DFT-PBEsol predicts that ordered ZnGa₀.₅Al₁.₅O₄ (R3̄m) has a total (electronic + ionic) dielectric constant of 9.4.
DFT-PBEsol gives Al₂GaP₃ (P3m1) (in the GaAl₂As₃ lattice) a total (electronic + ionic) dielectric constant of 12.6.
PBE+D3(BJ) gives STeW (R3m) ((0001) biaxial strain, ε = +1%) a total (electronic + ionic) dielectric constant of 15.9.
DFT (r2SCAN) gives BaMgOS (Cmcm) a total (electronic + ionic) dielectric constant of 17.6.
DFT-PBE gives Mg4PBr5 (P-62m) a total (electronic + ionic) dielectric constant of 12.2.
In the lab, unstrained GeO2 (P42/mnm) shows a static permittivity of 14.5 (single crystal, in the basal plane, infrared reflectance). DFT-PBEsol gives rutile GeO₂ ([100]–[001] shear strain: +2.25%) a total (electronic + ionic) dielectric constant of 14.0.
In the lab, AlAs (F-43m) shows a static permittivity of 10.1 (zincblende, 300 K). DFT (r2SCAN) gives zinc-blende AlAs (F-43m) a total (electronic + ionic) dielectric constant of 10.2.
PBE+D3(BJ) predicts that SSeW (P3̄m1) (uniaxial [112̄0] strain of +1.5%) has a total (electronic + ionic) dielectric constant of 12.6.
PBE+D3(BJ) predicts that alpha-INZr (remark: doubtful) has a total (electronic + ionic) dielectric constant of 16.9.
DFT-PBE gives ordered Sc₀.₅Al₀.₅N (R3̄m) a total (electronic + ionic) dielectric constant of 33.7.
DFT (r2SCAN) gives zircon-type GeO₄Th (uniaxial [100] strain of -1%) a total (electronic + ionic) dielectric constant of 13.5.
DFT (LDA) gives ordered MgSe₀.₂₅Te₀.₇₅ (P3m1) (-1.5% (0001) biaxial strain, out-of-plane dimension fixed) a total (electronic + ionic) dielectric constant of 7.7.
DFT (r2SCAN) predicts that ordered Sc₀.₅In₀.₅N (R3̄m) (at 2 GPa) has a total (electronic + ionic) dielectric constant of 38.1.
In the lab, O2Si (P41212) shows a static permittivity of 3.81 (cristobalite, ceramic, microwave frequency). DFT (r2SCAN) predicts that α-cristobalite O₂Si (P4₁2₁2) has a total (electronic + ionic) dielectric constant of 3.9.
Measurements on unstrained BaCl2 (Pnma) find a static permittivity of 9.81 (298 K). DFT-PBEsol gives cubic BaCl2 (Fm-3m) (+1.5% uniaxial strain along [001]) a total (electronic + ionic) dielectric constant of 7.6.
DFT-PBE predicts that Al₂LaO₆Sc (P3̄m1) has a total (electronic + ionic) dielectric constant of 22.8.
DFT-PBE predicts that ordered Ga₀.₇₅Al₀.₂₅N (P3m1) (uniaxial [0001] strain of +2%) has a total (electronic + ionic) dielectric constant of 10.5.
DFT-PBEsol gives delafossite YCuO2 (R-3m) (+1% uniaxial strain along [0001]) a total (electronic + ionic) dielectric constant of 11.0.
Experimentally, unstrained O2Th (Fm-3m) has a static permittivity of 18.9 (low-frequency dielectric measurement). DFT (r2SCAN) predicts that O₂Th (Fm3̄m) ((001) biaxial strain, ε = -2%) has a total (electronic + ionic) dielectric constant of 18.8.
DFT-PBE predicts that ordered Sc₀.₅Ga₀.₅N (P3m1) ((112̄0) biaxial strain, ε = -2%) has a total (electronic + ionic) dielectric constant of 13.2.
Experiment gives unstrained WSe2 (P63/mmc) a static permittivity of 16 (in the basal plane). PBE+D3(BJ) predicts that 2H-WSe2 (P63/mmc) (+1.2% biaxial strain in the (0001) plane) has a total (electronic + ionic) dielectric constant of 13.4.
DFT-PBE gives ordered Cs₁.₅K₀.₅AgSb (Pm) (remark: doubtful) a total (electronic + ionic) dielectric constant of 13.1.
DFT-PBEsol gives AlBN₂ (P3m1) ((0001) biaxial strain, ε = -1.6%) a total (electronic + ionic) dielectric constant of 9.8.
DFT-PBEsol gives Ba2S3 (I41md) (+4.5% uniaxial strain along [001], other dimensions held) a total (electronic + ionic) dielectric constant of 16.9.
Measurements on HfO4Si (amorphous) find a static permittivity of 11. DFT-PBE predicts that HfO₄Si (Cmmm) has a total (electronic + ionic) dielectric constant of 24.9.
DFT-PBEsol predicts that O3-NaO₂Rh ((0001) biaxial strain, ε = -3%) has a total (electronic + ionic) dielectric constant of 9.8.
DFT-PBEsol predicts that Al₂S₃ (R3) has a total (electronic + ionic) dielectric constant of 9.5.
DFT-PBE gives Al₂Ga₃InN₆ (P4̄m2) ((001) biaxial strain, ε = +1.5%) a total (electronic + ionic) dielectric constant of 11.1.
DFT-PBE gives ordered Cd₀.₇₅Zn₀.₂₅Te (P4̄3m) (remark: doubtful) a total (electronic + ionic) dielectric constant of 13.3.
DFT-PBE predicts that ordered Ga₀.₅Al₀.₅P (P4̄m2) ((001) biaxial strain, ε = +1%) has a total (electronic + ionic) dielectric constant of 11.8.
DFT-PBE gives BeCd2Se2Te (P3m1) (remark: doubtful) a total (electronic + ionic) dielectric constant of 10.8.
In the lab, unstrained Na2O (Fm-3m) shows a static permittivity of 15 (at 450 MHz). DFT-PBE gives Na2O (Fm-3m) (+2.4% uniaxial strain along [111], other dimensions held) a total (electronic + ionic) dielectric constant of 8.0.